DFT results

Compound	Symmetry	experiment	Method	Remark	ΔEf [eV/atom]
ordered KNa0.5Li0.5ZnS2	C222, orthorhombic	-	PBEsol	-	-1.03
MoPAs	Cmc21	-	r2SCAN+rVV10	-	-0.46
ordered LiBeP0.5As0.5	P4mm, tetragonal	-	r2SCAN	-	-0.63
ordered In0.4Al0.6P0.8As0.2	Imm2, orthorhombic	-	PET-OMat-S+D3(BJ) (machine-learned potential)	-	-0.40
ordered BaAu2Al0.5Ga0.5Ge	C222, orthorhombic	-	PET-OMat-S (machine-learned potential)	-	-0.54
NbPt6Ti	P4/mmm, tetragonal	-	PBEsol	-	-0.71
CrB-type HfAl	Cmcm	formation enthalpy -0.4135 eV/atom (direct synthesis calorimetry)	HSE06	doubtful: it includes the strain energy of another functional's geometry	-0.46
Br2CaZn	R-3m, rhombohedral	-	r2SCAN+rVV10+SOC	-	-1.51